Calculated properties

Task: estimate the PET-OMat-S (machine-learned potential) result for TiNbSi₂ [Pmc2₁, no. 26].
Answer: V/N 15.2 Å³ per atom

Task: estimate the r2SCAN+D4 result for 2H beta-gallium selenide (2 GPa).
Answer: V/N 23.4 Å³ per atom
Experimentally, GaSe (P63/mmc) at ambient pressure has a volume of 24.24 Å³/atom (diffraction).

Q: What does GFN1-xTB (tight binding) give for SbGa3P2As2 [P3m1] (at 4 GPa)?
A: The V/N is 23.0 Å³ per atom.

Task: estimate the DFT (PBEsol) result for ordered SnS₀.₂₅Se₀.₂₅Te₀.₅ [R3m, no. 160] (3 GPa).
Answer: V/N 26.4 Å³ per atom

Task: estimate the PET-OMAD-S (machine-learned potential) result for NbMoN [P4/nmm].
Answer: V/N 12.2 Å³ per atom

Q: What does MACE-MPA-0+D3(BJ) (machine-learned potential) give for CsPdO₆Br [P312, no. 149]?
A: The V/N is 16.8 Å³ per atom.

Task: estimate the DFT-LDA result for ZnPtPd2 [P4/mmm].
Answer: V/N 14.0 Å³ per atom

Task: estimate the PET-OMat-S (machine-learned potential) result for YAlIn₂N₄ [P4̄2m, no. 111].
Answer: V/N 15.1 Å³ per atom